First-principles data

| Crystal | Space group | System | Method | Remark | Result | lab value |
|---|---|---|---|---|---|---|
| tetragonal Ca2SrZr2O7 (calcium strontium zirconium oxide) | I4/mmm | - | BEEF-vdW | - | cell volume per atom 14.8 Å3/atom | - |
| orthorhombic CsNa2Bi intermetallic | Pmmn | uniaxially strained by -1.5% along [010], zero transverse strain | hybrid DFT (HSE06) | - | lowest Γ-point phonon frequency excluding acoustic modes (imaginary reported as negative) 37.66 cm-1 | - |
| BaHN | I4mm | - | optB88-vdW | without LO-TO splitting | highest-frequency Γ mode without LO–TO splitting 3109 cm-1 | - |
| Ca2PdIn | P4/mmm | - | rev-vdW-DF2 | - | density of states N(E) averaged over approximately EF ± 0.2 eV 0.483 states/eV per atom | - |
| RbAgS | P-6m2 | - | SCAN+rVV10 | - | ΔEf -0.80 eV/atom | - |
| monoclinic SrH4O2BrCl | Cm | - | MACE-MPA-0 (machine-learned potential) | doubtful: it relaxed to a cell whose proportions differ from the given one's by over 8% | ΔEf -1.63 eV/atom | - |
| hexagonal RbScO2 (rubidium scandium oxide) | P6_3/mmc | -2% [1-100] uniaxial strain | MS0 | - | cell volume per atom 14.7 Å3/atom | unstrained RbScO2 (P63/mmc): volume = 14.63 Å³/atom (diffraction) |
| K2CO3 | P63/mcm | - | DFT (r2SCAN) | - | cell volume per atom 14.9 Å3/atom | K2CO3 (P21/c): volume = 15.66 Å³/atom (diffraction) |
| cubic KNaCaSn intermetallic | F-43m | - | PET-MAD-S 1.6 (machine-learned potential) | - | lowest Γ-point phonon frequency excluding acoustic modes (imaginary reported as negative) 100.3 cm-1; orientation-averaged phonon thermal conductivity at room temperature 1.205 W m-1 K-1; mean κ_lat of the monoisotopic crystal at room temperature 1.211 W m-1 K-1 | - |
| trigonal LiIrS2 (lithium iridium sulfide) | P3m1 | - | PET-OMat-S (machine-learned potential) | - | lowest Γ-point phonon frequency excluding acoustic modes (imaginary reported as negative) 132.8 cm-1 | - |
| tetragonal NbAu4 intermetallic | I4/m | -0.8% [001] uniaxial strain | WC | - | density of states N(E) averaged over approximately EF ± 0.2 eV 0.945 states/eV per atom | - |
| tetragonal Sr2BeN2 (strontium beryllium nitride) | I4/mmm | - | DFT-LDA | doubtful | direction-averaged optical dielectric constant 5.729; n_avg (long-wavelength limit, mean over directions) 2.394 | - |
| monoclinic GaB3Sb2As2 | Cm | -2% [010] uniaxial strain | DFT (r2SCAN) | - | energy relative to the unstrained structure 3.897 meV atom⁻¹; uniaxial normal stress (compression negative) -3.372 GPa | - |
| cubic Ca4TeO3 | Pm-3m | - | hybrid DFT (HSE06) | - | cell volume per atom 19.7 Å3/atom | - |
| rhombohedral Al4PAs2Sb | R3m | - | DFT (PBEsol) | - | ΔEf -0.34 eV/atom | - |
| cubic Rb2HgTe (rubidium mercury telluride) | Fm-3m | at the lattice parameters of K2HgTe | DD-PBE0 | - | calculated minimum direct band gap 2.786 eV | - |
| tetragonal ZnCd4SeTe4 | I-4m2 | -2.25% biaxial strain in (001), no Poisson relaxation | PET-MAD-S 1.6 (machine-learned potential) | - | lowest Γ-point phonon frequency excluding acoustic modes (imaginary reported as negative) 27.48 cm-1 | - |
| monoclinic KLa2NbO6 (potassium lanthanum niobium oxide) | C2/m | - | HSE06+BSE | doubtful | EB of the lowest-lying direct exciton 0.867 eV; E_opt (first bright exciton) 4.484 eV; index of refraction n at a wavelength of 589 nm accounting for electron-hole attraction 2.075 | - |
| cubic Ag3PS4 (silver orthothiophosphate) | P-43m | +1.5% biaxial strain in (111), no Poisson relaxation | DFT (PBEsol) | - | energy relative to the unstrained structure 4.059 meV atom⁻¹; average of the two in-plane principal stresses (tension taken as positive) 1.997 GPa | - |
| Cu3AsS4 | P-43m | +3% biaxial strain in the (111) plane | optB86b-vdW | - | calculated band-gap energy 0.00 eV | unstrained Cu3AsS4 (phase not stated): band gap = 1.24 eV (298 K) |
| orthorhombic Zn3CdTe3S | Amm2 | - | Stillinger-Weber (force field) | - | speed of sound (shear waves, polycrystal) 2.129 km/s; Debye temperature ΘD from the average sound velocity 235.3 K | - |
| W3MoC4 | P-6m2 | - | DFT (r2SCAN) | - | a-axis length 2.912 angstrom; lattice constant c 11.33 angstrom; D_calc 13.89 g/cm3; mean distance to the closest neighbouring atom 2.197 angstrom | - |
| Cd5STe4 | R3m | - | DFT (r2SCAN) | doubtful: two programs disagree under PBEsol | lattice constant c 55.66 angstrom | - |
| rhombohedral BaIn2PbCl6 (barium indium lead chloride) | R3 | - | hybrid DFT (HSE06) | - | calculated band-gap energy 4.16 eV | - |